DFT results

Sr2NbTiO6 [P4/mmm] (+3% biaxial strain in the (110) plane) was studied in PBEsol, where its volume per atom equals 12.9 Å³ per atom.
cubic lead hafnium oxide [Pm-3m] was studied in LAK, where its calculated VBM–CBM gap equals 3.13 eV. Experiment gives PbHfO3 (perovskite, Pbam) a band gap of 3.4 eV (optical measurement).